DFT (r2SCAN) gives rock-salt RbI (Fm-3m, no. 225) a conduction-band effective mass of 0.35 m_0. Experiment gives it an electron mass of 0.365 mₑ (the bare band mass, the polaron's being 0.72).